Simulation summary

C15H9BrCrO3 in P-1 by r2SCAN+rVV10 shifted to the HSE06 gap -> principal refractive index at 589 nm (37° from a) 1.84, index of refraction at 589 nm along a principal axis tilted 42° from b 2.01, index of refraction at 589 nm along a principal axis tilted 51° from b 2.09
C6H7Br2N in P2_1/c by r2SCAN+rVV10 shifted to the HSE06 gap -> n at 589 nm along the indicatrix axis 3° from the crystallographic c axis 1.79, b-axis refractive index at 589 nm 1.93, n (λ = 589 nm, E nearly ⊥ bc) 1.98
C20H16Cl4 in P-1 by r2SCAN+rVV10 shifted to the HSE06 gap -> principal refractive index at 589 nm (15° from a) 1.70, n at 589 nm along the indicatrix axis 35° from the crystallographic c axis 1.93, index of refraction at 589 nm along a principal axis tilted 53° from b 1.98
Cs3Ca2PaSe6 in C2/m by r2SCAN+rVV10 shifted to the HSE06 gap -> RI (λ = 589 nm, ⊥ ab plane) 2.27, refractive index for 589 nm light polarised parallel to the a-axis 2.32, b-axis refractive index at 589 nm 2.32
KAgPO4 in Pna21 by r2SCAN shifted to the HSE06 gap -> refractive index for 589 nm light polarised parallel to the a-axis 3.00, b-axis refractive index at 589 nm 1.74, n (E ∥ c, λ = 589 nm) 1.09
F2 Mg1 Mn2 O8 P2 in P-1 by r2SCAN+U shifted to the HSE06 gap -> n at 589 nm along the indicatrix axis 58° from the crystallographic c axis 1.67, principal refractive index at 589 nm (36° from a) 1.82, index of refraction at 589 nm along a principal axis tilted 36° from b 1.91
orthorhombic lanthanum scandium oxide by r2SCAN shifted to the HSE06 gap -> refractive index for 589 nm light polarised parallel to the a-axis 2.08, b-axis refractive index at 589 nm 2.06, n (E ∥ c, λ = 589 nm) 2.10; vs measured: LaScO3 (Pnma): refractive index = 2.11 (film, ellipsometry at 400 nm)
Ag1 C2 Rb1 in P4/mmm by r2SCAN shifted to the HSE06 gap -> ordinary index no at 589 nm (E ⊥ c) 1.71, n (E ∥ c, λ = 589 nm) 2.19
Bi1 O3 Rb1 Zn1 in P2_1/m by r2SCAN shifted to the HSE06 gap -> principal refractive index at 589 nm (32° from a) 1.87, n at 589 nm along the indicatrix axis 39° from the crystallographic c axis 2.03, b-axis refractive index at 589 nm 2.07
Cl5 Na2 Tl1 in Cmcm by r2SCAN+rVV10 shifted to the HSE06 gap -> refractive index for 589 nm light polarised parallel to the a-axis 1.77, b-axis refractive index at 589 nm 1.84, n (E ∥ c, λ = 589 nm) 1.96
Br5 Cs2 I1 Zr1 in I4mm by r2SCAN+rVV10 shifted to the HSE06 gap -> ordinary index no at 589 nm (E ⊥ c) 2.02, n (E ∥ c, λ = 589 nm) 2.07
Cs2RbGaBi2 in Ibam by r2SCAN+rVV10 shifted to the HSE06 gap -> refractive index for 589 nm light polarised parallel to the a-axis 3.39, b-axis refractive index at 589 nm 3.06, n (E ∥ c, λ = 589 nm) 3.56
SrSiN2 in C2/c by r2SCAN shifted to the HSE06 gap -> refractive index for 589 nm light polarised parallel to the a-axis 2.15, b-axis refractive index at 589 nm 2.15, RI (λ = 589 nm, ⊥ ab plane) 2.19
F8 Pt1 Rb2 in C2/m by r2SCAN shifted to the HSE06 gap -> b-axis refractive index at 589 nm 1.53, principal refractive index at 589 nm (12° from a) 1.69, n at 589 nm along the indicatrix axis 35° from the crystallographic c axis 1.77
C8H10O3 in P-1 by r2SCAN+rVV10 shifted to the HSE06 gap -> principal refractive index at 589 nm (46° from a) 1.51, index of refraction at 589 nm along a principal axis tilted 49° from b 1.75, index of refraction at 589 nm along a principal axis tilted 52° from b 1.76
Na1 S3 Ta1 in C2/c by r2SCAN shifted to the HSE06 gap -> refractive index at 589 nm normal to the bc plane 2.76, n (E ∥ c, λ = 589 nm) 3.54, b-axis refractive index at 589 nm 3.66